{"formula": "hexagonal Ta4B2N3", "sg": "P-6m2", "xc": "DFT-PBE", "cell volume per atom [Å^3/atom]": 10.4}
{"formula": "tetragonal LiTi4CuAs2", "sg": "I4/mcm", "xc": "DFT-r2SCAN", "ρ_calc [g cm⁻³]": 5.62, "energy above the convex hull of competing phases [meV atom⁻¹]": 113, "cohesive energy [eV/atom]": 4.37, "N(E_F) [per eV per atom]": 0.63}
{"formula": "hexagonal MoFeP2", "sg": "P6_3/mmc", "case": "no spin", "xc": "DFT-r2SCAN", "ΔE_f [eV/atom]": -0.48}
{"formula": "orthorhombic Na2Pd3Si5", "sg": "Ibam", "xc": "DFT-r2SCAN", "contribution of silicon p states to the DOS at the Fermi energy [per eV per atom of any kind]": 0.188}
{"formula": "Li3GaP2", "sg": "Ibam", "xc": "DFT-PBE", "ΔE_f [eV/atom]": -0.64}
{"formula": "monoclinic NaYSe2", "sg": "C2/m", "xc": "DFT-r2SCAN", "ρ_calc [g cm⁻³]": 4.46, "cohesive energy [eV/atom]": 4.51}
{"formula": "half-Heusler MnAuSb", "xc": "DFT-PBE", "cell volume per atom [Å^3/atom]": 22.3, "measured": "volume 21.58 Å³/atom (diffraction)"}
{"formula": "tetragonal Ti2PtAu", "sg": "I4/mmm", "xc": "DFT-r2SCAN", "ρ_calc [g cm⁻³]": 12.63, "energy above the convex hull of competing phases [meV atom⁻¹]": 73, "cohesive energy [eV/atom]": 5.29, "N(E_F) [per eV per atom]": 0.74}
{"formula": "cubic CsFeO2", "xc": "r2SCAN+U", "cell volume per atom [Å^3/atom]": 19.4}
{"formula": "tetragonal NiFe2WN4", "sg": "I-42m", "xc": "r2SCAN with spin-orbit coupling in second variation", "orbital magnetic moment of the most magnetic atom (r2SCAN) [μ_B]": 0.028}
{"formula": "Rb2NaYbF6", "sg": "Fm-3m", "xc": "DFT-r2SCAN", "ΔE_f [eV/atom]": -3.47}
{"formula": "double perovskite Ba2LuNbO6", "xc": "G0W0@r2SCAN", "minimum direct gap from r²SCAN-based G₀W₀ [eV]": 4.87, "r2SCAN-based G0W0 direct–fundamental gap difference [eV]": 0.00}
{"formula": "tetragonal lutetium oxide bromide (LuOBr)", "sg": "P4/nmm", "xc": "DFT-HSE06", "cell volume per atom [Å^3/atom]": 21.8, "measured": "volume 19.73 Å³/atom (293 K, diffraction)"}
{"formula": "hexagonal TiPtGa", "sg": "P6_3/mmc", "xc": "r2SCAN+rVV10", "largest atomic magnetic moment [μ_B]": 0.39, "saturation magnetic polarisation J_s [T]": 0.00, "magnitude of the spin polarization at the Fermi level [%]": 0.0, "energy advantage of parallel spin alignment over the best alternative arrangement [meV per magnetic atom]": -8}
{"formula": "calcite-type chromium orthoborate", "case": "j: 1.0, double counting: following, kelvin: 600", "xc": "PBEsol+DMFT at 600 K with J = 1 eV", "magnetic-ion character at the poorer band edge in DMFT, set to 0 if gapless or if a wide band determines the gap [%]": 74}
{"formula": "monoclinic chromium(IV) oxide (CrO2)", "sg": "C2/m", "xc": "r2SCANh", "cell volume per atom [Å^3/atom]": 9.6, "measured": "CrO2 (P42/mnm): volume 9.50 Å³/atom (diffraction)"}
{"formula": "tetragonal SrTcRhSi2", "sg": "P4/nmm", "xc": "DFT-r2SCAN", "ρ_calc [g cm⁻³]": 6.24, "energy above the convex hull of competing phases [meV atom⁻¹]": 27, "cohesive energy [eV/atom]": 5.27, "N(E_F) [per eV per atom]": 0.39}
{"formula": "tetragonal HfZrNi", "sg": "P4_2/mcm", "xc": "DFT-PBE", "ΔE_f [eV/atom]": -0.34}
{"formula": "cubic Sr2AlOsO6", "sg": "Fm-3m", "xc": "DFT-r2SCAN", "ΔE_f [eV/atom]": -2.64}
{"formula": "ZnGeS2", "sg": "P63mc", "xc": "DFT-r2SCAN", "cell volume per atom [Å^3/atom]": 20.7}
{"formula": "monoclinic LiBiO2", "sg": "Cc", "xc": "r2SCAN+rVV10", "ρ_calc [g cm⁻³]": 7.39, "energy above the convex hull of competing phases [meV atom⁻¹]": 99, "cohesive energy [eV/atom]": 4.01}
{"formula": "orthorhombic TaAu2", "sg": "Immm", "xc": "DFT-r2SCAN", "ΔE_f [eV/atom]": -0.06}
{"formula": "monoclinic CuNiS4", "sg": "P2_1/c", "xc": "r2SCAN+rVV10", "largest atomic magnetic moment [μ_B]": 1.19, "saturation magnetic polarisation J_s [T]": 0.00, "magnitude of the spin polarization at the Fermi level [%]": 0.0, "energy advantage of parallel spin alignment over the best alternative arrangement [meV per magnetic atom]": -29}
{"formula": "orthorhombic ZrVF6", "sg": "Imma", "xc": "r2SCAN+U", "ΔE_f [eV/atom]": -3.57}
{"formula": "monoclinic MnReF6", "sg": "C2/m", "xc": "r2SCAN+U", "ρ_calc [g cm⁻³]": 4.80, "energy above the convex hull of competing phases [meV atom⁻¹]": 8}
{"formula": "rhombohedral Al4C3", "sg": "R-3m", "xc": "diffusion Monte Carlo on cohesion (with LDA's fixed nodes)", "cohesive energy E_coh from diffusion quantum Monte Carlo [eV/atom]": 5.50}
{"formula": "monoclinic Be2As2O7", "sg": "Pm", "xc": "DFT-HSE06", "HSE06 bulk modulus [GPa]": 135, "shear modulus (HSE06) [GPa]": 67, "modulus of elasticity (HSE06) [GPa]": 172}
{"formula": "trigonal CsAu3O2", "sg": "P-3m1", "xc": "DFT-HSE06", "computed electronic band gap [eV]": 3.00}
{"formula": "rhombohedral HfMn3Rh3Pd", "sg": "R-3m", "xc": "DFT-r2SCAN", "magnetic moment per atom [μB per atom]": 1.74}
{"formula": "AgBiO2", "sg": "C2/c", "case": "no spin", "xc": "DFT-r2SCAN", "ΔE_f [eV/atom]": -0.80}
{"formula": "cubic TiB12", "sg": "Fm-3m", "xc": "DFT-PBE", "cell volume per atom [Å^3/atom]": 7.6}
{"formula": "trigonal KInSn2S6", "sg": "P-31m", "xc": "DFT-PBE", "magnetic moment per atom [μB per atom]": 0.00}